Computed values

With PET-OMAD-S (machine-learned potential), we obtain for Hf3ZrP4 (space group P3m1) a lowest optical-branch frequency at the BZ center (negative for an imaginary mode) of 84.09 cm⁻¹.

Calculations on C2H6Br2SSe (space group P2_1/c) with rVV10 yield a mean atomic volume of 15.0 A^3/atom. As measured, it has a volume of 14.88 Å³/atom (100 K, diffraction).

With PBEsol, we obtain for NbAg2 (space group Immm) (constrained to the NbPt2 lattice) a DOS within ~0.2 eV of E_F of 0.665 states/eV per atom, a mean Fermi speed of 3.835 10⁵ m/s, a Hill shear modulus of 65.68 GPa, a Hill-averaged Young's modulus of 179.5 GPa, a Voigt-Reuss-Hill Poisson ratio ν_VRH of 0.366 and a speed of sound (longitudinal, polycrystalline) of 5.324 km/s.

Calculations on YRh2GaSi (space group P4/nmm) with PBEsol yield a mean atomic volume of 16.6 A^3/atom.